[r2SCAN meta-GGA] SrPd₂InSi (space group P4/nmm, No. 129), Ca at the Sr position, dopant: Ca, 12.5%: cell length a = 4.390 Å, unit-cell parameter c = 10.63 Å, average nearest-neighbor distance at the 17-coordinate dopant site = 3.378 Å, relative change in volume per atom = -0.657 %
[DFT (PBEsol)] Sc₂Co₃Pt (space group R-3m, No. 166): cell length a = 4.798 Å, unit-cell parameter c = 12.69 Å
[r2SCAN meta-GGA] antiperovskite MgCo₃C, In at the Mg position, dopant: In, 12.5%: cell length a = 3.779 Å, average nearest-neighbor distance at the 12-coordinate dopant site = 2.678 Å, relative change in volume per atom = 1.633 %
[r2SCAN meta-GGA] NbPdCu₄ (space group F-43m, No. 216): cell length a = 6.764 Å
[DFT (PBEsol)] 2H delafossite YCuO₂, Ce at the Y position, substituted fraction x = 1/8: cell length a = 3.542 Å, unit-cell parameter c = 11.24 Å, average nearest-neighbor distance at the 6-coordinate dopant site = 2.341 Å, relative change in volume per atom = 1.430 %
[HSE06 hybrid DFT] Rb₂ZnTe₂ (space group Ibam, No. 72), Se at the Te position, substituted fraction x = 1/12: cell length a = 7.574 Å, unit-cell parameter b = 14.58 Å, unit-cell parameter c = 7.061 Å, average nearest-neighbor distance at the 2-coordinate dopant site = 2.512 Å, relative change in volume per atom = -1.360 %
[r2SCAN meta-GGA] Rb₂NaCuF₆ (space group Fm-3m, No. 225), Au at the Cu position, substituted fraction x = 1/4: cell length a = 8.439 Å, average nearest-neighbor distance at the 6-coordinate dopant site = 2.094 Å, relative change in volume per atom = 3.400 %
[DFT (PBEsol)] Zr2Pd9Zn (space group P4/mmm), Ag substituting for Pd (site 4 of 4), 1 in 36: cell length a = 3.947 Å, unit-cell parameter c = 11.74 Å, average nearest-neighbor distance at the 12-coordinate dopant site = 2.794 Å, relative change in volume per atom = 0.279 %
[HSE06 hybrid DFT] In4GaAl2P7 (space group Imm2): cell length a = 4.040 Å, unit-cell parameter b = 4.038 Å, unit-cell parameter c = 40.04 Å
[r2SCAN meta-GGA] PdNiSn₄ (space group P2₁/c, No. 14): cell length a = 7.016 Å, unit-cell parameter b = 7.034 Å, unit-cell parameter c = 5.144 Å, crystal density = 8.373 g cm⁻³, nearest-neighbor distance averaged over all atoms = 2.627 Å, lattice parameter β (conventional cell) = 90.65 deg
[r2SCAN meta-GGA] 2H-ScCuO₂, P at the O position, substituted fraction x = 1/16: cell length a = 3.242 Å, unit-cell parameter c = 11.59 Å, d_avg (doped site to nearest atom) = 1.969 Å, relative change in volume per atom = 3.801 %
[r2SCAN meta-GGA] MnAuO₃ (space group P2₁/m, No. 11) (remark: not the ground state): cell length a = 4.479 Å, unit-cell parameter b = 5.906 Å, unit-cell parameter c = 4.932 Å
[HSE06 hybrid DFT] chalcopyrite cadmium germanium phosphide (space group I-42d, No. 122), Ti at the Cd position, substituted fraction x = 1/8: cell length a = 5.757 Å, unit-cell parameter c = 10.82 Å, average nearest-neighbor distance at the 4-coordinate dopant site = 2.505 Å, relative change in volume per atom = -0.385 %
[r2SCAN meta-GGA] Hg2PCl2 (space group C2/m), Al substituting for Hg (next to 1 Cl and 1 P), 1 in 12: cell length a = 8.817 Å, unit-cell parameter b = 8.248 Å, unit-cell parameter c = 7.584 Å, average nearest-neighbor distance at the 2-coordinate dopant site = 2.150 Å, relative change in volume per atom = 2.259 %
[DFT (PBEsol)] LaZrCo₁₀ (space group Pmmm, No. 47): cell length a = 3.929 Å, unit-cell parameter b = 4.807 Å, unit-cell parameter c = 8.380 Å
[DFT (PBEsol)] Ni₂MnFe (space group P4/mmm, No. 123): cell length a = 2.460 Å, unit-cell parameter c = 3.538 Å, crystal density = 8.845 g cm⁻³, nearest-neighbor distance averaged over all atoms = 2.460 Å, mean interatomic distance between iron and its 12 nearest neighbouring atoms = 2.474 Å, mean interatomic distance between manganese and its 12 nearest neighbouring atoms = 2.474 Å
[r2SCAN meta-GGA] Mg₂Cu₃Ga (space group P6₃/mmc, No. 194): cell length a = 5.038 Å, unit-cell parameter c = 7.919 Å
[r2SCAN meta-GGA] La5Ag2Zn (space group I4/mcm): cell length a = 8.657 Å, unit-cell parameter c = 12.47 Å
[r2SCAN meta-GGA] IrGaO₄ (space group I4₁md, No. 109): cell length a = 6.334 Å, unit-cell parameter c = 6.143 Å
[r2SCAN meta-GGA] disilicon carbide (Si₂C) (space group I-4m2, No. 119): cell length a = 3.301 Å, unit-cell parameter c = 14.36 Å
[DFT (PBEsol)] Ba2ScRuO6 (space group Fm-3m) (remark: not the ground state): cell length a = 8.081 Å; vs experiment: a = 8.121 Å (powder, combined neutron and synchrotron X-ray Rietveld refinement)
[HSE06 hybrid DFT] Pb₅CdS₆ (space group C2/m, No. 12): cell length a = 7.240 Å, unit-cell parameter b = 12.44 Å, unit-cell parameter c = 7.242 Å, crystal density = 7.247 g cm⁻³, nearest-neighbor distance averaged over all atoms = 2.828 Å, lattice parameter β (conventional cell) = 109.6 deg
[HSE06 hybrid DFT] NaCdSbS₃ (space group C2/c, No. 15): cell length a = 8.267 Å, unit-cell parameter b = 8.394 Å, unit-cell parameter c = 17.09 Å, crystal density = 4.066 g cm⁻³, nearest-neighbor distance averaged over all atoms = 2.543 Å, lattice parameter β (conventional cell) = 103.2 deg; vs experiment: a = 8.133, b = 8.13, c = 17.26 Å (crystal structure refinement, on the paper's own axes); NaCdSbS3 (monoclinic): density 4.23 g/cm³ (X-ray density)
[r²SCAN+D3(BJ)] AsP₅ (space group Cm, No. 8): cell length a = 10.68 Å, unit-cell parameter b = 3.339 Å, unit-cell parameter c = 8.047 Å, crystal density = 3.123 g cm⁻³, nearest-neighbor distance averaged over all atoms = 2.245 Å, lattice parameter β (conventional cell) = 121.6 deg